Calculations on the reaction O-H* + SiMe2Cl2 → O-SiMe2Cl* + HCl (SiMe2Cl2 = dichlorodimethylsilane) on methyl-terminated amorphous SiO2 with residual OH (2.8 Si-CH3 and 1.4 OH per nm²), a model of SiOCH (1.45 nm² cell) with rev-vdW-DF2//r²SCAN+rVV10 (remark: not checked against measurements; one patch of a glass that a learned potential made; the slab may have a lower form) yield an E(adsorbed products) − E(separated reactants) of -0.68 eV, a ΔEr for non-interacting reactants going to non-interacting products of -0.40 eV and a product desorption energy of 0.28 eV.

With HSE06 hybrid DFT, we obtain for a Mo_i center in monoclinic HfO2 [P21/c] (net spin 2 μB at charge +2 and 1 μB at charge +1, in a metastable form at charge +1) (remark: the host also self-traps holes; such values missed their lab check) a FWHM at 0 K of the luminescence from hole capture by a centre of charge +1 of 0.49 eV.

Calculations on an unsupported 6-cation-layer slab model of the (11-20) surface of α-Ga2O3 (corundum, R-3c) (indexed on a 5.0 × 5.0 × 13.4 Å cell, with 4 H2O taken up on each face per 39 Å² cell) with r²SCAN+rVV10 (remark: not checked against measurements; some molecules are loosely bound and turn easily; sensitive to the arrangement of H) yield an avg. O bond length (O CN = 4, lower-E_vac side) of 1.99 Å, an avg. O Bader charge (bound to 4 cations, lower-E_vac face) of -1.32 e, a ⟨d(OH–cation)⟩ for OH bound to 1 cation (lower-vacuum-level surface) of 1.88 Å, an average Bader charge of OH bonded to 1 cation on the surface with the lower vacuum level of -0.67 e, an average bond length d of OH with 2 cation neighbors on the lower-vacuum-level side of 1.94 Å and an average Bader charge of OH bridging 2 cations on the termination with the lower vacuum level of -0.66 e.

Calculations on HCOOH adsorbed on bare bixbyite Y2O3(111) (coverage 0.52 per nm², intact) with r²SCAN+rVV10 (remark: at best metastable, as a reacted form is lower in r2SCAN+rVV10) yield a shortest O(adsorbate)-Y(surface) bond length of 2.27 Å, a shortest C(adsorbate)-O(surface) bond length of 1.42 Å, a maximum change in C–O bond length upon adsorption of 0.192 Å, a maximum change in O–H bond length upon adsorption of -0.008 Å and a maximum change in C–H bond length upon adsorption of 0.002 Å.

Calculations on orthorhombic antipolar Hf0.5Zr0.5O2 (space group No. 61, Pbca) containing calcium on 3.12% of its cation sites and charge-balancing oxygen vacancies on 1.56% of its O sites (clamped to the polar phase's (001) plane at 0% biaxial strain, in its own lowest orientation, one quasi-random Zr16Hf15CaO63 cell) with DFT-LDA (remark: not checked against measurements) yield a ΔE vs. polar Pca21 film of -12.2 meV per formula unit.

With LC-ωPBE-D3(BJ)/SMD//B3LYP-D4 with no outer waters, we obtain for the aqueous conversion of [CeF3(OH)]⁻ (tetrahedral, doublet) to [CeF3(OH)(H2O)2]⁻ (octahedral, doublet) (balanced by liquid water) (remark: not checked against measurements) a change in standard Gibbs free energy at 25 °C of 14.6 kJ mol⁻¹.

Calculations on the gas-phase reaction [AlH2(vinyl)]2 → 2 AlH2(vinyl) with r²SCAN-D4//PBE0-D3(BJ) (remark: not checked against measurements) yield a ΔH_diss(298 K) of 145.5 kJ mol⁻¹.

With r²SCAN+rVV10, we obtain for adsorbed SiH4 on Ge(111):H with every surface Ge site bearing one H (coverage 0.80 per nm², intact) (remark: not checked against measurements) an adsorption energy (negative if bound) of -0.13 eV.

Calculations on the reaction CuO(dmap)* → Cu(dmap)* + O* on Cu(111) (dmap: 1-dimethylamino-2-propoxide) with harmonic transition-state theory on RPBE//rev-vdW-DF2 (remark: the saddle has no imaginary mode on a rigid slab) yield a log10 k_fwd (s⁻¹) at 200 °C of 10.8, a log10 k_fwd (s⁻¹) at 300 °C of 11.1, a log10 k_fwd (s⁻¹) at 400 °C of 11.3 and a log10 of the site-normalized backward rate constant in s⁻¹ at unit coverages, 300 °C of 11.9.

With optB88-vdW//rev-vdW-DF2, we obtain for Ru(c-CH2CHCHCHCHCH)(C6H6)* → Ru(C6H6)* + c-CH2CHCHCHCHCH* on Ru(10-11) (remark: this method puts whole depositions too far uphill) a reaction energy at infinite separation of the adsorbed species of -0.11 eV.

Calculations on a Cl atom (in Cl3In; bonded to In; one of 2 alike) of reacted InCl3 (inserted into a surface Si-Si bond) on Si(100)-(2×1), with one H on each dimer atom (coverage 0.85 per nm²) with HSE06 ΔSCF on r²SCAN+rVV10 geometries (remark: not checked against measurements; other products may be lower) yield a Cl 2p3/2 binding energy minus that of Cl bonded to In in gaseous InCl3 of -3.23 eV.

Calculations on (Li, Si)-codoped w-AlN with Li on 2.08% and Si on 4.17% of cation sites (stress-free, one quasi-random Al45Si2LiN48 cell) with DFT-LDA (remark: the same calculation in r2SCAN+rVV10 missed its lab check) yield an ε∞ (E ⊥ c) of 4.46 and an out-of-plane optical dielectric constant (parallel to c) of 4.69.

With HSE06 on r²SCAN geometries, we obtain for a Ga atom (bonded to 5 O; 3.51 Å from the defect) at an O vacancy holding one H (charge -1; as H on metal; the missing O was bonded to 1 Ga and 2 Zn; nearest metals In at 1.6 Å, In at 1.8 Å, Zn at 1.9 Å, Zn at 3.5 Å and In at 3.6 Å) in non-crystalline In–Ga–Zn oxide with [In]:[Ga]:[Zn] = 5:1:3 (remark: such values missed their lab check; a learned potential made the glass; it may ionize in a larger cell; metals trap two of the electrons, and in HSE06 such forms are almost never as stable as charge +1) a quadrupole interaction constant C_Q of the ⁷¹Ga nucleus of -25.1 MHz.

Calculations on an Ir_Ga center in monoclinic InGaZnO4 [P2/m] (Ga and Zn ordered in rows, charge +3, spin 1/2, about Cs symmetry, nucleus: Ir with 5 O at 1.79 to 2.04 Å, part of the defect and with the most spin) with DD-PBE0 on HSE06 geometries (remark: transition-metal guests' couplings missed their lab check; the orbital term is left out, and may be large; the isotropic part lacks core polarization) yield an axial ¹⁹³Ir hyperfine coupling b (A∥ = a + 2b) of -18.7 MHz.

With r2SCAN meta-GGA, we obtain for interstitial F in zinc-blende BP [F-43m] (charge +1) (remark: its structure depends on the supercell's size) a shortest F–B interatomic distance of 1.50 Å, a shortest F–P interatomic distance of 1.65 Å, a distance between F and its 2nd closest neighboring P atom of 2.39 Å, a distance between F and its 2nd closest neighboring B atom of 2.46 Å and a d(F–B) for the 3rd nearest B atom of 2.61 Å.

With optB88-vdW//rev-vdW-DF2, we obtain for the elementary step CH2C(O)CHC(C)O* + O* → CHC(O)CHC(C)O* + OH* on Rh(211) (remark: the same calculation in rev-vdW-DF2 missed its lab check) an activation energy Ea (reference: reactants adsorbed separately) of 1.83 eV.

With transition-state theory on optB88-vdW//r²SCAN+rVV10, we obtain for the reaction CH3O3S* + H* → MeSO3H at a full inhibitor layer of methanesulfonic acid (bound by MeSO3H + NH2* → CH3SO3* + NH3; 3.4 per nm²) on amorphous Si3N4 with 4.3 NH2 and 4.3 NH per nm² (1.16 nm² cell) (remark: r2SCAN+rVV10 missed its lab check on layers' densities and losses; its edge-sharing tetrahedra may be unusually reactive; one patch of a glass that a learned potential made; the slab has a lower form) an Arrhenius activation energy for desorption of the gaseous product at 250 °C of 1.18 eV and a log10 k_des (k_des in s⁻¹) for the gaseous product at 250 °C of 5.9.

Calculations on an Al atom (bonded to 2 O at 1.80 to 1.87 Å and 2 N at 1.88 to 1.90 Å; 1.9 Å from the defect's centre; 0.8 Å into the Al0.25Ga0.75N from the interface at the Ga face (0001) of Al0.25Ga0.75N) at an N vacancy (charge +1; 1.5 Å into the Al0.25Ga0.75N from the interface at the Ga face (0001) of Al0.25Ga0.75N) in a stack of Al2O3 on Al0.25Ga0.75N(0001) with r²SCAN ΔSCF on HSE06 geometries (remark: atoms' shifts narrowly missed their lab check; one small model of the interface; the glass has partly ordered; includes a wider rearrangement of the stack; atoms move off their sites; the frozen core made Al's shifts 12% off in test molecules) yield an Al 2p core-level shift (CLS) from the mean binding energy inside the Al0.25Ga0.75N in the absence of the defect of 0.92 eV.

Calculations on the Σ21 (4-21)[11-2] symmetric tilt grain boundary in rock-salt MgO with DFT (PBEsol) (remark: from thin grains and few k-points, so it can be tenths of an eV off) yield a topmost occupied level with respect to the bulk VBM of 0.08 eV and an E_LUL − E_CBM,bulk of -1.18 eV.

With r2SCAN meta-GGA, we obtain for defect complex of Mg_Ga and H near the interface of amorphous HfO2 on amorphous InGa3Zn2O8 (2.9 Å into the amorphous InGa3Zn2O8 from interface 1) (remark: one site in one model; not checked against measurements) a binding energy with respect to atomic H (positive = exothermic binding), q = 0 → 0 of 4.65 eV, an Eb(H) at EF = EV of a-InGa3Zn2O8 (vs. free H atom, Eb > 0 means bound) of 4.94 eV, an energy released on binding a free H atom, with the Fermi level at mid-gap of amorphous InGa3Zn2O8 of 4.54 eV and a binding energy with respect to atomic H (positive = exothermic binding) at EF = EC of amorphous InGa3Zn2O8 of 3.68 eV.

Calculations on ZrB2 [P6/mmm] (AlB2-type structure) with RPBE yield a unit cell dimension a of 3.187 Å and a lattice constant c of 3.560 Å. In the lab, it shows a = 3.17, c = 3.532 Å (polycrystal, X-ray diffraction).

Calculations on F on O's site in free-standing monolayer SnO with rev-vdW-DF2 yield a lowest-energy charge state for a mid-gap Fermi level of 1 e.

Calculations on an In atom (bonded to 5 O at 2.08 to 2.24 Å; 6.5 Å into the amorphous InGaZnO4 from the interface) in a stack of SiO2 on InGaZnO4 (both amorphous, model 2) with r²SCAN ΔSCF on HSE06 geometries (remark: atoms' shifts narrowly missed their lab check; one small model of the interface) yield an In 3d binding energy shift relative to the average inside the amorphous InGaZnO4 of -0.20 eV.

With ωB97M-V//PBE0-D3(BJ), we obtain for the gas-phase reaction GeH3(NCO) → GeH3 + NCO (remark: not checked against measurements) a bond dissociation enthalpy, ΔH_298 of 401.3 kJ mol⁻¹, a Gibbs free energy of reaction at 298 K and 1 bar of 359 kJ mol⁻¹, a Gibbs free energy of reaction at 500 K and 1 bar of 328 kJ mol⁻¹ and a Gibbs free energy of reaction at 700 K and 1 bar of 297 kJ mol⁻¹.

Calculations on a Zn_In center in bixbyite In2O3 [Ia-3] (charge +1, spin 1, on the In site with 6 O at a mean 2.19 Å, about C2 symmetry, nucleus: Zn with 4 O at 1.97 to 2.11 Å, part of the defect, 2.6 Å from the atom with the most spin) with PBEsol on HSE06 geometries (remark: a lower, rearranged state exists) yield a quadrupole coupling constant of ⁶⁷Zn of -6.98 MHz and a spin-up minus spin-down electron count in the atom's Voronoi cell of 0.040 electrons.

Calculations on the etch step *CoBr + *Br → CoBr2(g) (the Co is an adatom, and takes Br from the terrace) on Br-covered Co(0001) (4.8 Br atoms per nm² on the terrace) (0.84 nm² cell) with r²SCAN+rVV10 (remark: the open-shell product is less sure) yield a zero-point correction to the reaction energy to the separated products of -0.02 eV.

Calculations on an isolated pair of neutral V and Hf atoms (lowest electronic state found, classical scattering by the repulsive part of the potential, Hf striking V at rest, by laboratory energy) with scalar-relativistic r²SCAN (remark: not checked against measurements) yield a nuclear stopping cross-section Sn(E) at E = 450 eV of 606 eV Å², a nuclear stopping cross-section Sn(E) at E = 1351 eV of 1190 eV Å², a nuclear stopping cross-section Sn(E) at E = 4504 eV of 2280 eV Å² and a nuclear stopping cross-section Sn(E) at E = 13511 eV of 3700 eV Å².

Calculations on Cr on B's site in free-standing monolayer h-BN with HSE06 hybrid DFT (remark: such sites, shapes and spins missed their lab check) yield a net magnetic moment from spin at q = +1 of 2 μ_B, a shortest Cr–N interatomic distance at charge +1 of 1.75 Å, a Bader net charge on chromium in charge state +1 of 1.67 e, a net magnetic moment from spin at q = 0 of 3 μ_B, a shortest Cr–N interatomic distance at charge 0 of 1.82 Å and a Bader net charge on chromium in charge state 0 of 1.53 e.

Calculations on aqueous [Mg(C4H4O6)(H2O)5] (octahedral, singlet, ligand bound by 1 carboxyl O, protonated at alcohol O ×2; ligand, in any protonation state: L-tartrate) with B3LYP-D4/C-PCM with no outer waters yield a harmonic frequency of the highest-energy normal mode of 3840 cm^-1.

With rev-vdW-DF2, we obtain for decomposition of adsorbed CCHCC to adsorbed CCHC and adsorbed atomic carbon on the Ir(211) surface a C–C separation in the transition state of the bond undergoing scission of 2.15 Å, a magnitude of the TS imaginary frequency with the slab atoms held fixed of 391 cm^-1, a transition-state net Bader charge of the adsorbate of -0.99 e and a ZPE correction to Ea,fwd of -0.06 eV.

With r²SCAN+rVV10//rev-vdW-DF2, we obtain for Al-to-Ti transfer of CH3CH(CH2)CH3 on Al-terminated Al3Ti(110) (Al(CH3CH(CH2)CH3)3I* + TiI3* → Al(CH3CH(CH2)CH3)2I* + Ti(CH3CH(CH2)CH3)I3*) (remark: this method puts whole depositions too far uphill; may include the slab's own magnetism) a reaction energy at infinite separation of the adsorbed species of -0.44 eV.

With r²SCAN-D4/SMD//B3LYP-D4, we obtain for the aqueous cleavage of the Si-N bond of Si(NH2)2(OH)-N(SiH3)2 (a cluster model of silicon nitride) by HF with H3O⁺ (3 further explicit waters, etchant at 1 mol/L, its parts already together, associative path) (remark: this method missed its lab check) a ΔG(INT3, adduct) vs. separated reactants at 25 °C of -97.7 kJ mol⁻¹, a ΔG(INT4) vs. separated reactants (adduct, 25 °C) of -92.1 kJ mol⁻¹, a free energy of TS5 (2 H transfers) relative to isolated reactants at 25 °C of -65.7 kJ mol⁻¹, a relative free energy ΔG of the adduct IM5 at 25 °C (separated reactants taken as zero) of -99.5 kJ mol⁻¹, a G_rel of the 6th TS (Si–N bond scission, T = 25 °C, zero at separated reactants) of -85.1 kJ mol⁻¹ and a free energy of the product complex with respect to the isolated reactants at 25 °C of -139.7 kJ mol⁻¹.